How well do first-principles methods describe rhombohedral BiI3?

Bulk modulus
- calculated, PET-OMAD-S+D3(BJ) (machine-learned potential): 16.62 GPa
- calculated, HSE06+D3(BJ): 15.04 GPa
- calculated, r²SCAN+D3(BJ): 10.76 GPa
- calculated, r²SCAN+rVV10: 12 GPa
- calculated, rVV10: 14.36 GPa
- measured: 14 GPa (trigonal layered R-3, synchrotron XRD in diamond anvil cell)
- measured: 11.7 GPa (trigonal BiI3-type (hR24), high-pressure powder XRD)

Direct gap
- calculated, G0W0 from PBE, on the r²SCAN+rVV10 structure: 3.40 eV
- calculated, r²SCAN0, on the r²SCAN+rVV10 structure: 3.94 eV
- calculated, TASK, on the r²SCAN+rVV10 structure: 3.38 eV
- calculated, DFT-r2SCAN: 2.84 eV
- calculated, HSE06 with spin-orbit coupling, on the r²SCAN+rVV10 structure: 1.88 eV
- calculated, DFT (LDA): 2.26 eV
- calculated, DD-r²SCANH with spin-orbit coupling, on the r²SCAN+rVV10 structure: 2.28 eV
- calculated, vdW-DF: 2.46 eV
- calculated, DD-RSH-CAM with spin-orbit coupling, on the r²SCAN+rVV10 structure: 2.36 eV
- calculated, PBE0, on the r²SCAN+rVV10 structure: 3.74 eV
- calculated, r²SCAN+D3: 2.77 eV
- calculated, LC-ωPBE, on the r²SCAN+rVV10 structure: 7.33 eV
- calculated, DFT-PBE: 2.61 eV
- calculated, PBE+D3(BJ): 2.37 eV
- measured: 1.96 eV (smallest direct gap, single crystal, spectroscopic ellipsometry)

Volume
- calculated, PBE+D3: 42.16 Å³/atom
- calculated, DFT-PBE: 51.81 Å³/atom
- calculated, HSE06+D3(BJ): 40.2 Å³/atom
- calculated, DFT-HSE06: 49.67 Å³/atom
- calculated, r²SCAN+rVV10: 42.92 Å³/atom
- calculated, optB86b-vdW: 42.67 Å³/atom
- calculated, vdW-DF3-opt2: 42.17 Å³/atom
- calculated, DFT-r2SCAN: 46.44 Å³/atom
- calculated, DFT (LDA): 40.42 Å³/atom
- calculated, OFR2: 43.01 Å³/atom
- calculated, optB88-vdW: 43.43 Å³/atom
- calculated, DFT-PBEsol: 43.19 Å³/atom
- calculated, PBE0: 49.77 Å³/atom
- calculated, r²SCAN+D3: 43.58 Å³/atom
- measured: 42.23 Å³/atom (diffraction)